Computed values

According to DFT (PBEsol), Al2O3 in R3m (-1.5% biaxial strain in the (0001) plane) has a V/N of 9.0 Å^3/atom. Experiment gives unstrained Al2O3 (R-3c) a volume of 8.47 Å³/atom (diffraction).
According to optB88-vdW, monoclinic CuGe2Sb3 in Cm, #8 has a density of states within about 0.4 eV of the Fermi energy of 0.205 states/eV per atom.
At the hybrid DFT (HSE06) level, Cu2GeO3 in Cc shows a calculated bandgap of 1.55 eV.
According to SevenNet-0 (machine-learned potential), Cd2Hg3SSeTe3 in Cm has a formation energy from the elements of -0.32 eV atom⁻¹.
According to AM05, orthorhombic Mn2InB2 in Cmmm, #65 (remark: doubtful: it includes the strain energy of another functional's geometry) has a formation energy from the elements of -0.26 eV atom⁻¹.
According to DFT (PBEsol), triclinic TiAgF6 in P-1, #2 (biaxially strained by +1% in the (001) plane) (remark: without LO-TO splitting) has a highest optical phonon frequency at Γ of 619 1/cm.
At the hybrid DFT (HSE06) level, monoclinic Ca5MgLa4 in P2/m, #10 (remark: doubtful: the cell and its end members may not have kept one structure) shows a formation energy referenced to the R-3m phases of Ca3La2 and Mg3La2 of 3.837 meV atom⁻¹.
According to hybrid DFT (HSE06), tetragonal CuHg2AlTe4 in I-42m, #121 has an average electron effective mass of 0.08 mₑ.
According to hybrid DFT (HSE06), tetragonal LaCoNiAs2 in I-4m2, #119 (remark: doubtful) has an elastic stiffness constant C44 of 34.27 GPa, a VRH Poisson's ratio of 0.309, a longitudinal sound speed in the polycrystalline material of 4.481 km/s, a polycrystalline transverse sound velocity of 2.355 km/s and a Debye temperature from elastic wave velocities of 300.6 K.
At the DFT (PBEsol) level, tetragonal AgCuSc2Se4 in I-42m, #121 shows a direction-averaged hole mass m_h (harmonic mean) of 1.097 mₑ.
At the HSE03 level, tetragonal Ti4Cr in I4/m, #87 shows a density of states within about 0.2 eV of the Fermi energy of 0.894 states/eV per atom.
According to DFT (PBEsol), Zn2Ge2P2SbAs in P1 has a longitudinal sound speed in the polycrystalline material of 5.001 km/s, a polycrystalline transverse sound velocity of 2.873 km/s and a Debye temperature from elastic wave velocities of 338.0 K.
According to DFT-LDA, orthorhombic Mg2HgZnSe4 in Pmm2, #25 has a V/N of 24.9 Å^3/atom.
According to hybrid DFT (HSE06), CuInSe2 in I-42m has a calculated bandgap of 2.12 eV. Measurements on CuInSe2 (chalcopyrite, I-42d) find a band gap of 1.05 eV (direct).
At the DFT-LDA level, trigonal SrAl2C2 in P-3m1, #164 shows a formation energy from the elements of -0.16 eV atom⁻¹.
At the PET-OMAD-S (machine-learned potential) level, orthorhombic VO2F in Imma, #74 shows a V/N of 12.4 Å^3/atom.
At the DFT (r2SCAN) level, rhombohedral Cs2HfBr6 in R-3m, #166 shows a D_calc of 4.645 g/cc, a mean nearest-neighbour (NN) spacing of 2.899 angstrom, an a-axis lattice constant of 7.758 angstrom, a unit-cell parameter c of 19.01 angstrom and a ⟨d_NN⟩ (Cs site, 5-fold coordination) of 3.881 angstrom.
According to AM05, hexagonal NbW4TiC6 in P-6m2, #187 has a density of states within about 0.4 eV of the Fermi energy of 0.429 states/eV per atom, a spin polarization near E_F of 6.10 % and a highest spin moment of any atom of 0.325 μB.
At the HSE06+D3 level, trigonal AlSCl in P3m1, #156 (+1.5% axial strain along [1-100] at fixed cross-section) shows a calculated smallest valence-to-conduction band gap at the same k-point of 5.052 eV, a total energy per atom referenced to zero strain of 1.403 meV atom⁻¹ and a uniaxial normal stress (compression negative) of 1.294 GPa.
At the MACE-MPA-0 (machine-learned potential) level, triclinic Au2SnGeAs2 in P1, #1 shows a lowest optical-branch frequency at the BZ center (negative for an imaginary mode) of 54.58 1/cm.
According to DFT-LDA, tetragonal K2TlTaSe4 in I-42m, #121 (biaxially strained by -3.6% in the (001) plane) has a calculated smallest valence-to-conduction band gap at the same k-point of 1.868 eV.
At the BEEF-vdW level, rhombohedral Zn3GaAlS6 in R3m, #160 shows a V/N of 20.3 Å^3/atom.
According to N12, cubic CuBC4N4 in P-43m, #215 (biaxially strained by -1.2% in the (111) plane) (remark: without LO-TO splitting) has a highest optical phonon frequency at Γ of 2370 1/cm.
At the HSE12s level, triclinic Cs2Hg3Sn2S8 in P-1, #2 shows a calculated smallest valence-to-conduction band gap at the same k-point of 2.865 eV.